First-principles data

Al3 As4 In1 [R3m, No. 160] was studied in rSCAN, where its V/N equals 24.2 Å³/atom.
Within r²SCAN, TiMoN2 [P-6m2] (on the lattice of HfMoN2) is found to have a (ρλ)_ab of 11.38 10⁻¹⁶ Ω m² and a c-axis resistivity scaling figure of merit (ρ0λ) of 15.05 10⁻¹⁶ Ω m².
Within rSCAN, Ag2 Y1 [I4/mmm, No. 139] (cell parameters taken from ScAg2) is found to have a mean density of states in a window of roughly ±0.2 eV centred on EF of 0.344 states/eV per atom and an avg. Fermi velocity vF of 6.472 10⁵ m/s.
Within rVV10, Ga1 N3 Sc1 Y1 [P3m1, No. 156] ((0001) biaxial strain, ε = -0.75%) is found to have a me* of 0.37 m_e.
As measured, CdTe (F-43m) has a volume of 34.01 Å³/atom (diffraction). zinc-blende CdTe [F-43m] was studied in PET-OMat-S+D3(BJ) (machine-learned potential), where its V/N equals 34.7 Å³/atom.
Within LDA, L21 ScAg2In is found to have an enthalpy of formation of -0.40 eV per atom.
Be1 Te1 [F-43m, No. 216] (at a pressure of 4 GPa) was studied in LDA, where its V/N equals 20.3 Å³/atom.
In the lab, RbLuS2 (R-3m) shows a band gap of 4.0 eV (doped, band edge in photoluminescence excitation). Within r²SCAN, RbLuS2 [R-3m] (on the lattice of RbLaS2) is found to have a calculated E_gap of 3.01 eV.
When Si1 Ta2 (C16, I4/mcm) at ambient pressure is measured, the resistivity is 124 μΩ cm. Si1 Ta2 [I4/mcm, No. 140] (at a pressure of 8 GPa) was studied in GGA-PBEsol, where its electron-phonon resistivity at 300 K equals 33.9 uOhm cm.
stannite Cu2CdSiTe4 was studied in GGA-PBEsol, where its bulk modulus B0 equals 56 GPa.
Al3 N1 P2 [P3m1, No. 156] ((11-20) biaxial strain, ε = -0.8%) was studied in HSE, where its calculated E_gap equals 0.94 eV.
As measured, Cd2 Sb2 Sr1 (P-3m1) has a volume of 30.04 Å³/atom (diffraction). Within GGA-PBE, Cd2 Sb2 Sr1 [P-3m1, No. 164] is found to have a V/N of 31.2 Å³/atom.
As measured, unstrained Ca1 Ge1 Li2 O4 (I-42m) has a volume of 10.89 Å³/atom (diffraction). Within PBEsol+D3, Ca1 Ge1 Li2 O4 [I-42m, No. 121] ((001) biaxial strain, ε = +1.5%) is found to have a V/N of 10.8 Å³/atom.
In experiments on unstrained CeO2 (cubic fluorite, Fm-3m), the smallest direct gap is 3.27 eV (powder, UV-vis absorption). ceria (CeO2) ((001) biaxial strain, ε = +0.75%) was studied in MS2, where its calculated direct band gap equals 2.181 eV.
Co3NiAl4 [Im-3m] was studied in GGA-PBE, where its mean density of states in a window of roughly ±0.4 eV centred on EF equals 0.557 states/eV per atom and its largest single-site spin moment (m_max) equals 0.000 Bohr magnetons.
In experiments on PtAl2 (Fm-3m), the volume is 17.20 Å³/atom (diffraction). Within GGA-PBEsol, fluorite-type PtAl2 is found to have a V/N of 17.1 Å³/atom.
When unstrained HfNiSn (F-43m) is measured, the volume is 18.76 Å³/atom (diffraction). HfNiSn half-Heusler ((001) biaxial strain, ε = +1.2%) was studied in PET-OMAD-S (machine-learned potential), where its V/N equals 18.7 Å³/atom.
In the lab, SiC (3C, F-43m) shows a smallest direct gap of 6.0 eV (298 K). Within GW (G0W0@PBE), wurtzite SiC is found to have a calculated direct band gap of 4.999 eV.
Within PET-MAD-S 1.6 (machine-learned potential), Si5 Sn1 [I-4m2, No. 119] is found to have a Hill shear modulus of 45.49 GPa, a Young's modulus (Voigt–Reuss–Hill average) of 114.0 GPa, a C11 of 142.0 GPa, a C12 of 33.44 GPa, a C13 of 54.56 GPa and a C33 of 123.4 GPa.
Within optB88-vdW, Cd1 S1 Se2 Zn2 [I-4m2, No. 119] is found to have a me* of 0.10 m_e.
brucite MgH2O2 [P-3m1] was studied in PBE+D3(BJ), where its calculated direct band gap equals 4.486 eV.
Ga3 Ni2 [P-3m1, No. 164] was studied in GGA-PBEsol, where its mean density of states in a window of roughly ±0.2 eV centred on EF equals 0.280 states/eV per atom, its Drude plasma energy ħω_p averaged over directions equals 5.502 eV, its bare in-plane plasma frequency ωp,ab equals 5.906 eV, its unscreened plasma frequency along c equals 4.588 eV, its ρ × λ (directional average) equals 12.76 10⁻¹⁶ Ω m² and its (ρλ)_ab equals 11.21 10⁻¹⁶ Ω m².
Within WC, α-BeO (at a pressure of 6 GPa) is found to have a me* of 0.56 m_e.
Within PET-OMAD-S+D3(BJ) (machine-learned potential), Al2 As2 Ga1 Sb1 [I-4m2, No. 119] is found to have a C44 of 43.50 GPa, a polycrystalline Poisson's ratio ν (Hill average) of 0.284, an empirical Vickers hardness estimate of 4.870 GPa, a polycrystalline longitudinal elastic wave velocity vl of 4.852 km s⁻¹, a transverse acoustic velocity vT in polycrystalline form of 2.664 km s⁻¹ and a Debye temperature (elastic) of 306.2 K.